crystal, symmetry, case, method, remark, result, expt.
Cd₂Ge₂PAs₃, C2, -, r2SCAN, -, hole effective mass m_h* harmonically averaged over directions 0.067 m0, -
Co3Ru2Cu2, C2/m, on the lattice of Co3Ni2Cu2, PBEsol, -, DOS within ~0.2 eV of E_F 1.102 states/eV per atom; spin polarization near the Fermi level -10.64 %; largest single-site spin moment (m_max) 1.052 Bohr magnetons, -
GaAl2C, P63/mmc, -, MACE-MPA-0 (machine-learned potential), -, average volume per atom 13.7 Å^3/atom, -
In₂Sb₂B₃N₇, Imm2, -, PBEsol, -, average volume per atom 11.2 Å^3/atom, -
Mo₃V₃Si₂, R32, -, LDA, -, DOS within ~0.2 eV of E_F 0.427 states/eV per atom, -
WHfS₄, C2/m, with the lattice vectors of HfTiS₄, r2SCAN+D3(BJ), -, average nearest-neighbor distance ⟨d_NN⟩ 2.466 Å; average W-site bond length (6 nearest neighbors) 2.456 Å, -
Ag₆O₂ClBr, Cmmm, -, WC, -, average volume per atom 17.6 Å^3/atom, -
NdAs₂O₄Cl, P4/mmm, -, MACE-MPA-0 (machine-learned potential), -, enthalpy of formation -1.77 eV/atom, -
Ni₉Fe₂Cr, P4/mmm, -, PBEsol, -, average volume per atom 10.6 Å^3/atom, -
Cr₃Pb₂As₂O₂, I4̄m2, -, TM, doubtful, magnetic moment per atom 0.38 μB per atom, -
Cu₃MnTe₂Se₂, Cmm2, -, vdW-DF-cx, -, magnetic moment per atom 0.25 μB per atom, -
C2N2, Pbca, -1% biaxial strain in the (001) plane, rev-vdW-DF2, -, calculated bandgap 4.51 eV, -
RuWV₄, P4/mmm, -, SCAN, -, calculated bandgap 0.00 eV, -
SnHf₂SSe₅, P3m1, +1% (0001) biaxial strain, HSE06+D3, -, electron effective mass 0.44 m0, -
BaSrCrSnO6, F-43m, -, HSEsol, -, calculated bandgap 0.00 eV, -
Ni₃PdPt₂, P3m1, -, WC, -, DOS within ~0.2 eV of E_F 1.587 states/eV per atom; spin polarization near the Fermi level -66.47 %; largest single-site spin moment (m_max) 0.863 Bohr magnetons, -
GaPdBa, P2₁/c, -, r2SCAN, -, enthalpy of formation -0.70 eV/atom, -
MnSnSe4, P2/m, spins 90° spiral, HISS, -, magnetic moment per atom 0.00 μB per atom, -
Cu₂ScO₄, I4₁/a, with the lattice vectors of GdCu₂O₄, PBEsol, -, second-order elastic constant C13 53.18 GPa; second-order elastic constant C33 181.0 GPa; second-order elastic constant C44 34.26 GPa; largest single-site spin moment (m_max) 0.218 Bohr magnetons; ν_H 0.381; aggregate compressional wave velocity V_P 5.098 km s⁻¹, -
ScHf₃Ge₄Sb₄, Fmm2, -, PBEsol, -, average volume per atom 20.3 Å^3/atom, -
AlHg₂La, Fm3̄m, -, PBEsol, -, VRH shear modulus G 7.15 GPa; Young's modulus (Voigt–Reuss–Hill average) 20.73 GPa; second-order elastic constant C11 83.02 GPa; second-order elastic constant C12 63.21 GPa; second-order elastic constant C44 5.73 GPa; ν_H 0.451, -
Ag₅ScAs, P4/mmm, -1% (001) biaxial strain, r2SCAN, -, DOS within ~0.2 eV of E_F 0.521 states/eV per atom; E_strained − E_unstrained 0.804 meV/atom; average of the two in-plane principal stresses (tension taken as positive) -0.702 GPa, -
C₂H₅Cl, P2₁/c, 3 GPa, r2SCAN+D3(BJ), -, average volume per atom 8.4 Å^3/atom, "C2H5Cl (P21/c) at ambient pressure: volume = 11.05 Å³/atom (120 K, diffraction)"
PtZrSi, Pnma, -1% axial strain in the [001] direction, r2SCAN, -, E_strained − E_unstrained 1.538 meV/atom; uniaxial stress (tension positive) -3.056 GPa, -
SnPdTi₆, P3, -, optB86b-vdW, -, DOS within ~0.4 eV of E_F 1.212 states/eV per atom, -
Mg4TiAg5, P4/mmm, -, r2SCAN, -, DOS within ~0.2 eV of E_F 0.405 states/eV per atom; spin polarization near the Fermi level 10.21 %; largest single-site spin moment (m_max) 0.845 Bohr magnetons, -
AuPt₄CrP, P4/mmm, -, r2SCAN, -, bulk modulus B_0 209 GPa, -
Mg5Au3, Cmmm, -, LDA, doubtful: it includes the strain energy of another functional's geometry, enthalpy of formation -0.53 eV/atom, -
Zn₂Hg₄S₃Te₃, P3m1, -, SOGGA, -, enthalpy of formation -0.23 eV/atom, -
VFeSc₂O₆, R3, -2.4% (0001) biaxial strain, r2SCAN, doubtful, DOS within ~0.2 eV of E_F 0.565 states/eV per atom; spin polarization near the Fermi level -2.75 %; E_strained − E_unstrained 15.49 meV/atom; average of the two in-plane principal stresses (tension taken as positive) -9.402 GPa, -
Cu2ZnZrSSe3, P1, -, r2SCAN, -, average volume per atom 22.2 Å^3/atom, -
Cr₂Ta₄C₃, P3m1, -, HSE06, -, DOS within ~0.2 eV of E_F 0.279 states/eV per atom; VRH shear modulus G 147.9 GPa; Young's modulus (Voigt–Reuss–Hill average) 375.6 GPa; second-order elastic constant C11 527.5 GPa; second-order elastic constant C12 149.9 GPa; second-order elastic constant C13 142.2 GPa, -